According to DFT (r2SCAN), tetragonal AlIr5Mg2B2 (No. 127) has a theoretical bandgap of 0.00 eV.

According to hybrid DFT (HSE06), Hg2OBr (C2/c) has a theoretical bandgap of 2.46 eV.

According to DFT (r2SCAN), Li2CoCrS4 (C2/m) has a ρ of 3.50 g/cc, an energy above the convex hull of competing phases of 22 meV/atom and a cohesive energy of the solid of 3.97 eV atom⁻¹.

At the r²SCAN+U level, spinel zinc cobaltite (no spin) shows a formation enthalpy of -1.44 eV atom⁻¹.

According to r²SCAN+U, orthorhombic lead manganese tungstate (No. 62) has a formation enthalpy of -1.89 eV atom⁻¹.

At the DFT (r2SCAN) level, tetragonal Be3Ni (No. 139) shows a ρ of 4.26 g/cc, a cohesive energy of the solid of 4.30 eV atom⁻¹ and a DOS(EF) of 0.23 per eV per atom.

According to DFT (r2SCAN), Sm2Mg3Os (P4/mmm) has a ρ of 6.35 g/cc, an energy above the convex hull of competing phases of 44 meV/atom and a DOS(EF) of 0.41 per eV per atom.

According to r²SCAN+U+rVV10, orthorhombic V2KF7 (No. 74) has an average volume per atom of 14.6 Å^3/atom.

At the DFT (r2SCAN) level, MnFe2As3 (P63/mcm) shows a ρ of 6.98 g/cc, an energy above the convex hull of competing phases of 61 meV/atom, a cohesive energy of the solid of 3.69 eV atom⁻¹ and a DOS(EF) of 0.50 per eV per atom.

At the DFT (r2SCAN) level, monoclinic Mg2NI (No. 14) shows a ρ of 3.44 g/cc and a cohesive energy of the solid of 3.37 eV atom⁻¹.

According to hybrid DFT (HSE06), CsSrHgSb (F-43m) has a theoretical minimum direct band gap of 1.59 eV.

At the r²SCAN+rVV10 level, hexagonal NiMnSi (No. 189) shows a formation enthalpy of -0.54 eV atom⁻¹.

According to HSEsol, SnTe (Pnma) has an average volume per atom of 31.1 Å^3/atom. As measured, SnTe (Fm-3m) has a volume of 31.11 Å³/atom (diffraction).

At the DFT (r2SCAN) level, trigonal NiPrTeO6 (No. 163) shows an average volume per atom of 13.0 Å^3/atom.

According to DFT (r2SCAN), hexagonal ordered Na0.5Li0.5BaH3 (No. 187) has a formation enthalpy of -0.54 eV atom⁻¹.

At the DFT (r2SCAN) level, rhombohedral Nb4MnN5 (No. 160) shows an average volume per atom of 10.6 Å^3/atom.